First-principles data

| formula | symmetry | system | functional | result | measured |
|---|---|---|---|---|---|
| triclinic ordered Si0.5Ge0.5O2 | P1 | - | LDA | calculated E_g^dir 4.368 eV | - |
| Al2S3 | R-3 | - | HSE12+SOC | calculated E_g^dir 3.693 eV | Al2S3 (P61): band gap 4.1 eV |
| orthorhombic ordered In0.2Ga0.8N | Imm2 | constrained to the InAl4N5 lattice | r²SCAN+rVV10 | calculated E_g^dir 1.711 eV | In0.2Ga0.8N (alloy, P63mc): band gap 2.58 eV (film, 51 nm, band-edge photoluminescence peak) |
| monoclinic ordered Al0.5Ga1.5SSe2 | Cm | - | PBEsol | calculated E_g^dir 1.812 eV | - |
| rhombohedral CuBa2O2F | R-3m | ε_biax = +1% in the (0001) plane | HSE06 | calculated E_g^dir 3.791 eV | - |
| tetragonal W2YNaO8 | I-4 | - | HSE06 | calculated E_g^dir 5.545 eV | - |
| trigonal ordered Mg0.125Cd0.875O | P3m1 | - | GW (G0W0 from r²SCAN) | calculated E_g^dir 0.686 eV | - |
| K2Li4PSb | Pmm2 | - | GW (G0W0 from r²SCAN) | calculated E_g^dir 1.846 eV | - |
| hexagonal YNaO2 | P6_3/mmc | uniaxial strain ε = -2% along [11-20] | r²SCAN+SOC | calculated E_g^dir 4.850 eV | - |
| monoclinic PbAg2Br4 | C2/m | - | HSE06 | calculated E_g^dir 3.768 eV | - |
| monoclinic Sc2S3 | C2/m | - | r2SCAN | calculated E_g^dir 1.657 eV | Sc2S3 (Fddd): band gap 2.8 eV |
| cubic HfRaO3 | Pm-3m | - | HSE06 | calculated E_g^dir 5.249 eV | - |
| monoclinic ordered In0.25Ga0.5Al0.25P | Cm | - | PBEsol | calculated E_g^dir 1.547 eV | - |
| tetragonal ordered CdSn0.5Ge0.5N2 | I-4 | - | B3LYP | calculated E_g^dir 1.466 eV; Hill-averaged shear modulus G_H 65.73 GPa; Young's modulus (Voigt–Reuss–Hill average) 169.8 GPa; elastic tensor component C11 197.8 GPa; elastic tensor component C12 103.3 GPa; elastic tensor component C13 112.0 GPa | - |
| MgHg2Se3 | P63mc | on the lattice of MgCd2Se3 | HSE06 | calculated E_g^dir 0.708 eV | - |
| monoclinic HfCaNa2Te4 | P2/m | - | HSE06 | calculated E_g^dir 0.898 eV | - |